Within DFT (PBE), LiCuAg6O4 (C2) (-1% biaxial strain in the (010) plane) (remark: doubtful: the cells may differ in a second way, such as a distortion that only some of them made, so their differences needn't come from the stated change) is found to have a lattice constant b of 9.970 Å, a density ρ of 7.291 g/cm^3, a ⟨d_NN⟩ of 2.086 Å, a minimum first-shell distance around O of 2.002 Å, a maximum distance from O to its first-shell neighbors of 2.227 Å and an out-of-plane strain normal to (010) of 2.160 %.
Au₂CuIn (Pmmm) was studied in DFT (PBEsol) (remark: doubtful: the k-mesh, or the interpolation on it, may be too coarse), where its lattice constant b equals 4.062 Å and its length of lattice vector c equals 4.116 Å.
Within r2SCAN+D3(BJ), AuAlF4 (Cmmm) (remark: doubtful) is found to have a lattice constant b of 7.899 Å.
orthorhombic HgO was studied in PBE+D3(BJ) (remark: doubtful), where its lattice constant b equals 5.560 Å, its length of lattice vector c equals 3.606 Å and its ⟨d_NN⟩ equals 2.064 Å. Experimentally, it has a = 6.613, b = 5.521, c = 3.522 Å (diffraction, on the paper's own axes).
Within DFT (PBEsol), Ag₂FBr (Amm2) (8 GPa) (remark: doubtful) is found to have a lattice constant b of 3.636 Å.
Within DFT (PBEsol), a sheet of SnO (in-plane uniaxial ε = +1%, ⊥ shortest lattice translation) (remark: doubtful) is found to have a lattice constant b of 3.808 Å.
Y₆CoBr₁₀ (P-1) (-1% axial strain in the [100] direction) was studied in DFT (PBEsol) (remark: doubtful: the cells may differ in a second way, such as a distortion that only some of them made, so their differences needn't come from the stated change), where its lattice constant b equals 8.930 Å, its length of lattice vector c equals 8.884 Å, its density ρ equals 4.576 g/cm^3, its ⟨d_NN⟩ equals 2.736 Å, its minimum first-shell distance around Co equals 2.503 Å and its maximum distance from Co to its first-shell neighbors equals 2.621 Å.
Within r2SCAN+rVV10, Ge₂OF₂ (C2/m) (-1% equibiaxial strain in (001)) (remark: doubtful: two programs disagree under rev-vdW-DF2) is found to have a lattice constant b of 7.594 Å, a ⟨d_NN⟩ of 1.914 Å and a maximum distance from Ge to its first-shell neighbors of 1.929 Å.
AuCuO4 (Amm2) was studied in PBE+D3(BJ) (remark: doubtful), where its lattice constant b equals 2.991 Å, its ⟨d_NN⟩ equals 1.975 Å, its minimum first-shell distance around Au equals 2.027 Å and its maximum distance from Au to its first-shell neighbors equals 2.030 Å.
Within DFT (PBE), V2PBr (Amm2) is found to have a lattice constant b of 3.740 Å, a length of lattice vector c of 6.080 Å, a density ρ of 4.891 g/cm^3, a ⟨d_NN⟩ of 2.499 Å, a minimum first-shell distance around P of 2.406 Å and a maximum distance from P to its first-shell neighbors of 2.429 Å.
Within DFT (PBE), BaNaAgSnSe₄ (C2) (4 GPa) is found to have a lattice constant b of 7.931 Å, a density ρ of 5.445 g/cm^3 and a ⟨d_NN⟩ of 2.679 Å.
Within DFT (PBEsol), SiAl₅ (C2/m) (remark: doubtful: the k-mesh, or the interpolation on it, may be too coarse) is found to have a lattice constant b of 2.821 Å and a length of lattice vector c of 5.726 Å.
Cr2WMoN4 (Cm) (+1.2% biaxial strain in the (100) plane) was studied in DFT (PBE), where its lattice constant b equals 2.830 Å, its length of lattice vector c equals 4.900 Å and its density ρ equals 9.702 g/cm^3.
CuSn₄ (Ccce) (+1.5% equibiaxial strain in (010)) was studied in DFT (PBEsol) (remark: doubtful: the k-mesh, or the interpolation on it, may be too coarse), where its lattice constant b equals 11.62 Å, its density ρ equals 7.563 g/cm^3, its ⟨d_NN⟩ equals 2.763 Å, its minimum first-shell distance around Cu equals 2.763 Å, its maximum distance from Cu to its first-shell neighbors equals 2.792 Å and its out-of-plane strain normal to (010) equals -1.673 %.
A sheet of MoO₃ was studied in DFT (r2SCAN) (remark: doubtful), where its lattice constant b equals 3.891 Å and its ⟨d_NN⟩ equals 1.758 Å.
Within DFT (PBEsol), InAuO (Cmme) (remark: doubtful) is found to have a lattice constant b of 8.486 Å and a length of lattice vector c of 4.494 Å.